- MnFe2Si [Fm-3m], +1.5% uniaxial strain along [001]: DFT-PBEsol volume 10.5 Å³ per atom; vs experiment: unstrained MnFe2Si (Fm-3m): volume 10.92 Å³/atom (diffraction)